Computed values

At the WC level, YScN₂ [P4/mmm] (+3.6% shear strain between [001] and [110]) (remark: without LO-TO splitting) shows a highest phonon wavenumber at q = 0 (without LO–TO splitting) of 526 cm^-1.
According to RPBE, tetragonal GeO₂ (-2% biaxial strain in the (001) plane) has a computed band gap of 0.63 eV. When unstrained GeO2 (rutile, P42/mnm) is measured, the band gap is 4.68 eV.
At the DFT-r2SCAN level, NbAl [Cmmm] (remark: without LO-TO splitting) shows a highest phonon wavenumber at q = 0 (without LO–TO splitting) of 321 cm^-1.
At the DFT-PBEsol level, face-centered cubic Ag shows a mass per unit volume of 10.75 g/cc and an a-axis length of 4.055 Å. Experimentally, it has a density of 10.5 g/cm³ (bulk) and a = 4.08 Å.
According to PBE+D3(BJ), VSnSe₄ [P-3m1] (-1.2% biaxial strain in the (0001) plane) has an a-axis length of 3.605 Å, a c-axis lattice parameter of 11.78 Å, a mass per unit volume of 6.083 g/cc, an avg. NN distance rNN of 2.603 Å, a shortest Se–neighbor distance in the first coordination shell of 2.537 Å and a longest Se bond length in the first coordination shell of 2.668 Å.
According to vdW-DF-cx, ZrTaC2 [R-3m] has a DOS near EF (about ±0.2 eV) of 0.289 states/eV per atom and a mean carrier speed at the Fermi energy of 7.162 10⁵ m/s.
At the GLLB-SC level, ScGe2SbTe5 [P3m1] shows an effective mass of electrons of 0.58 m0.
At the DFT-PBE level, BaCoSO [Cmcm] (+2% biaxial strain in the (100) plane, other dimensions held) shows a DOS near EF (about ±0.2 eV) of 0.509 states/eV per atom, a spin polarization around the Fermi energy of -97.27 %, a max. atomic spin moment ms of 2.225 μB and a half-trace of the in-plane stress tensor (compression negative) of 2.830 GPa. Experimentally, unstrained BaCoSO (orthorhombic, BaZnSO type, Cmcm) has an ordered moment of 2.75 μB (for Co, neutron powder diffraction).
At the DFT-PBE level, CaLaBi₂O₆ [Fm-3m] shows a wavenumber of the lowest-lying optical phonon at the Brillouin zone centre (negative if imaginary) of -266.1 cm^-1.
According to DFT (LDA), SrCaO2 [R-3m] (+2.4% uniaxial strain along [0001], other dimensions held) (remark: doubtful: the differences between the cells may be largely numerical noise or rounding) has an effective mass of electrons of 0.53 m0.
According to Tersoff (force field), hexagonal-diamond Ge has a single-crystal elastic constant C44 of 53.63 GPa, a Poisson's ratio (Voigt–Reuss–Hill average) of 0.195, a Vickers hardness (empirical model) of 8.770 GPa, a polycrystalline longitudinal sound velocity of 5.362 km/s, an isotropic aggregate VS of 3.301 km/s and a Debye characteristic temperature from elastic data of 383.4 K. In experiments on Ge (3-layer polytype, Fd-3m), the Debye temperature is 360 K (calorimetric, fitted where Cm = half of 3R). In experiments on Ge (Fd-3m), the Vickers hardness is 7.5 GPa (single crystal, 300 K), the longitudinal speed of sound is 5.41 km/s and the transverse speed of sound is 3.1 km/s (293 K). In experiments on Ge (diamond, Fd-3m), the Poisson's ratio is 0.27 (300 K).
According to DFT-r2SCAN, FeCoPt [P3m1] has a DOS near EF (about ±0.2 eV) of 0.908 states/eV per atom, a mean carrier speed at the Fermi energy of 3.301 10⁵ m/s, a spin polarization around the Fermi energy of -65.49 % and a max. atomic spin moment ms of 3.035 μB.
According to DFT-PBEsol, wurtzite InSb has a V/N of 34.6 Å³ per atom. When InSb (F-43m) is measured, the volume is 33.98 Å³/atom (diffraction).
At the SCAN level, Mg₂CdZnTe₄ [Pm] shows a computed band gap of 1.66 eV.
At the DFT-PBEsol level, Pb3Zr2TiO9 [Pm] (+2% biaxial strain in the (001) plane, other dimensions held) shows an E_strain of 8.324 meV atom⁻¹ and a half-trace of the in-plane stress tensor (compression negative) of 4.660 GPa.
At the PET-MAD-S 1.6 (machine-learned potential) level, NiB [Cmcm] shows a V/N of 7.9 Å³ per atom. Experimentally, NiB (Cmcm) has a volume of 8.02 Å³/atom (diffraction).
According to DFT-PBE, Ga4Al2P3Sb3 [P-4m2] (+2.4% uniaxial strain along [110]) has a V/N of 25.4 Å³ per atom.
At the DFT-PBEsol level, Cd2SSe [P63mc] (remark: doubtful) shows a c-axis lattice parameter of 13.74 Å.
According to DFT-PBEsol, CoInNi [P3m1] (on the lattice of CoAgNi) has a net magnetization of 0.00 Bohr magnetons per atom.
According to MACE-MPA-0 (machine-learned potential), W₂Ta₂GeSi₇ [Pm] has an E_f of -0.33 eV per atom.
At the LAK level, awaruite (Ni₃Fe) shows a DOS near EF (about ±0.2 eV) of 0.513 states/eV per atom, a spin polarization around the Fermi energy of -52.74 % and a max. atomic spin moment ms of 3.325 μB. Experimentally, Ni3Fe (Pm-3m) has an ordered moment of 3 μB (for Fe, ordered alloy, approximate value, neutron scattering).
At the DFT-PBEsol level, ordered Sn₀.₂₅Ge₀.₁₂₅Si₀.₆₂₅ [P3m1] shows an a-axis length of 4.040 Å, a c-axis lattice parameter of 26.75 Å, a mass per unit volume of 3.956 g/cc and an avg. NN distance rNN of 2.425 Å.
At the MACE-MPA-0+D3(BJ) (machine-learned potential) level, GeTi₂O₆ [C222] shows an E_f of -2.66 eV per atom.
At the MS2 level, CrFePt₃Ni₃ [P-4m2] (remark: doubtful: it includes the strain energy of another functional's geometry) shows an E_f of -0.18 eV per atom.
At the DFT (LDA) level, TiVO4 [C2/c] shows a DOS near EF (about ±0.4 eV) of 0.401 states/eV per atom, a spin polarization around the Fermi energy of 66.02 % and a max. atomic spin moment ms of 0.803 μB.
At the HSE06@PBE level, YAlO3 [R-3c] (+1.5% uniaxial strain along [0001], other dimensions held) shows a computed lowest direct band-gap energy E_dir of 7.093 eV.
According to DFT-PBEsol, EuAgBi [P6₃/mmc] (+1% biaxial strain in the (0001) plane) has a V/N of 26.7 Å³ per atom. In experiments on unstrained EuAgBi (P63/mmc), the volume is 27.94 Å³/atom (diffraction).
According to PBE+D3(BJ), Bi₂Te₂Se [R-3m] (-2% biaxial strain in the (0001) plane) has a (0001) out-of-plane strain of 2.204 %.
At the SevenNet-l3i5+D3(BJ) (machine-learned potential) level, ZnTlInO₄ [R3m] (remark: without LO-TO splitting) shows a highest phonon wavenumber at q = 0 (without LO–TO splitting) of 550 cm^-1.
According to r2SCAN+D3(BJ), CdSnO₂ [P4mm] has a V/N of 16.6 Å³ per atom.
At the DFT-PBEsol level, MgCdCo₂O₄ [Pm] shows an average distance from the Co site to its 4 nearest neighbors of 1.951 Å.
At the optB88-vdW level, ZrNbC₂ [R-3m] (+1.5% uniaxial strain along [0001], other dimensions held) shows a total density of states (TDOS) at EF of 0.348 states/eV per atom and a mean carrier speed at the Fermi energy of 6.491 10⁵ m/s.